Within DFT-PBE, tetragonal SrAl2ZrO6 (I-42m, no. 121) (remark: doubtful: it includes the strain energy of another functional's geometry) is found to have a ΔH_f of -2.99 eV/atom.
Within DFT-PBE, rhombohedral InGa2AlO6 (R3, no. 146) is found to have an electron effective mass of 0.24 m₀.
Within revPBE, trigonal GaBSb2 (P3m1, no. 156) is found to have an average volume per atom of 24.8 Å3/atom.
hexagonal MoRu (P-6m2, no. 187) was studied in TPSS, where its DOS near E_F (about ±0.2 eV) equals 0.883 states/eV per atom and its avg. Fermi velocity v_F equals 5.152 10⁵ m/s.
HfTiO4 (C2/m) (+3% uniaxial strain along [010]) was studied in PET-OMAD-S (machine-learned potential), where its average volume per atom equals 12.8 Å3/atom.
ZrTaW2Si8 (C222) (-1% uniaxial strain along [100]) was studied in DFT-PBEsol, where its a-axis length equals 8.327 Å, its b lattice parameter equals 8.645 Å, its lattice constant c equals 4.741 Å, its ρ equals 8.414 g/cm³, its mean NN distance equals 2.534 Å and its shortest center-to-vertex distance in the Ta coordination polyhedron equals 2.566 Å.
LaTiNO2 (Pmma) was studied in PBE+U, where its calculated E_g^dir equals 1.051 eV.
trigonal BeZnSeTe (P3m1, no. 156) was studied in mBJ, where its electron effective mass equals 0.28 m₀.
Within DFT-r2SCAN, orthorhombic CsLuZr2O6 (Amm2, no. 38) (under 1.5 GPa) is found to have a calculated bandgap energy of 4.15 eV.
γ′-Fe3PdN ((001)-plane biaxial strain: -2.4%) was studied in MACE-MPA-0 (machine-learned potential), where its energy relative to the unstrained structure equals 10.98 meV/atom and its average in-plane stress (σ_xx + σ_yy)/2 (tensile > 0) equals -6.761 GPa.
BaPbZr2O6 (P4/mmm) (-3% uniaxial strain along [110]) was studied in DFT-PBE, where its calculated E_g^dir equals 3.450 eV.
orthorhombic Ca3Mn2O7 (Cmcm, no. 63) (uniaxial strain ε = -2.4% along [001]) was studied in DFT-PBE, where its a-axis length equals 19.25 Å, its b lattice parameter equals 5.429 Å, its lattice constant c equals 5.163 Å, its ρ equals 4.211 g/cm³, its mean NN distance equals 2.004 Å and its shortest center-to-vertex distance in the Ca coordination polyhedron equals 2.305 Å. As measured, Ca3Mn2O7 (Cmcm) has a = 19.37, b = 5.27, c = 5.27 Å (diffraction, on the paper's own axes).